Computed values

[DFT (PBE)] Li2TlPb (space group Fm-3m): volumetric mass density = 8.064 g/cm³, mean nearest-neighbour distance = 3.053 Å, lattice parameter a = 7.050 Å, average distance from the Tl site to its 8 nearest neighbors = 3.053 Å
[PBE+D3(BJ)] WVS4 (space group P-3m1): volumetric mass density = 5.929 g/cm³, mean nearest-neighbour distance = 2.373 Å, lattice parameter a = 3.147 Å, cell length c = 23.71 Å, average distance from the W site to its 6 nearest neighbors = 2.405 Å
[r2SCAN meta-GGA] AgHf (space group #129): volumetric mass density = 12.31 g/cm³, mean nearest-neighbour distance = 2.880 Å, lattice parameter a = 3.424 Å, cell length c = 6.591 Å, average distance from the Hf site to its 12 nearest neighbors = 3.103 Å
[DFT (PBEsol)] ordered Sc0.75Ga0.25N (space group #123): volumetric mass density = 4.993 g/cm³, mean nearest-neighbour distance = 2.170 Å, lattice parameter a = 3.136 Å, cell length c = 8.816 Å, average distance from the Ga site to its 6 nearest neighbors = 2.198 Å
[DFT (PBE)] PtZnSr3O6 (space group #167): volumetric mass density = 6.648 g/cm³, mean nearest-neighbour distance = 2.186 Å, lattice parameter a = 9.691 Å, cell length c = 11.41 Å, average distance from the Zn site to its 6 nearest neighbors = 2.227 Å [lab value: a = 9.627, c = 11.229 Å (293 K, diffraction)]
[DFT (PBEsol)] CdPb3Te4 (space group Pm-3m), +1.6% biaxial strain in the (001) plane: volumetric mass density = 7.875 g/cm³, mean nearest-neighbour distance = 3.162 Å, minimum first-shell distance around Cd = 3.162 Å, d_max from Cd to its first coordination shell = 3.221 Å, ε⊥ (normal to the (001) plane) = -0.241 %
[DFT (PBEsol)] Cd3Pt3Ge2 (space group #25): volumetric mass density = 12.32 g/cm³, mean nearest-neighbour distance = 2.649 Å, lattice parameter a = 4.002 Å, lattice constant b = 6.824 Å, cell length c = 5.270 Å, average distance from the Ge site to its 12 nearest neighbors = 3.014 Å
[DFT (PBEsol)] ordered ZnSe0.25Te0.75 (space group #115): volumetric mass density = 5.665 g/cm³, mean nearest-neighbour distance = 2.568 Å, lattice parameter a = 4.226 Å, cell length c = 11.87 Å, average distance from the Zn site to its 4 nearest neighbors = 2.583 Å
[DFT (PBEsol)] hcp Y (space group P63/mmc): volumetric mass density = 4.721 g/cm³, mean nearest-neighbour distance = 3.482 Å, lattice parameter a = 3.593 Å, average distance from the Y site to its 12 nearest neighbors = 3.538 Å [lab value: density 4469 kg/m³, or 4.469 g/cm³ (293 K), a = 3.65, c = 5.73 Å (hexagonal)]
[PBE+D3(BJ)] GaTlSeTe (space group #164): volumetric mass density = 6.721 g/cm³, mean nearest-neighbour distance = 2.659 Å, lattice parameter a = 4.064 Å, cell length c = 16.61 Å, average distance from the Tl site to its 4 nearest neighbors = 2.808 Å
[DFT (PBE)] SnMg5O6 (space group #12): volumetric mass density = 4.276 g/cm³, mean nearest-neighbour distance = 2.133 Å, lattice parameter a = 16.43 Å, lattice constant b = 3.086 Å, cell length c = 5.459 Å, angle β between the conventional lattice vectors a and c = 109.3 degrees
[PBE+D3(BJ)] ZrSSe (space group #11): volumetric mass density = 4.848 g/cm³, mean nearest-neighbour distance = 2.587 Å, lattice parameter a = 5.909 Å, lattice constant b = 3.681 Å, cell length c = 6.370 Å, angle β between the conventional lattice vectors a and c = 90.64 degrees
[DFT (PBE)] Ag4InGe (space group P-6m2): volumetric mass density = 8.912 g/cm³, mean nearest-neighbour distance = 2.806 Å, lattice parameter a = 4.766 Å, cell length c = 5.863 Å, mean first-shell distance ⟨R⟩ for the Ag site = 3.044 Å
[DFT (PBEsol)] L12 Au3Ni (space group #221), -1.5% uniaxial strain along [110]: volumetric mass density = 17.29 g/cm³, mean nearest-neighbour distance = 2.765 Å, minimum first-shell distance around Au = 2.765 Å, d_max from Au to its first coordination shell = 2.815 Å, mean strain normal to the load axis = 0.624 %
[DFT (PBEsol)] Y2MgGeO6 (space group #123): volumetric mass density = 5.759 g/cm³, mean nearest-neighbour distance = 1.986 Å, lattice parameter a = 3.768 Å, cell length c = 7.527 Å, average distance from the Y site to its 12 nearest neighbors = 2.671 Å
[DFT (PBE)] HgAg2 (space group #191): volumetric mass density = 11.74 g/cm³, mean nearest-neighbour distance = 2.830 Å, lattice parameter a = 4.837 Å, cell length c = 2.906 Å, average distance from the Hg site to its 14 nearest neighbors = 3.113 Å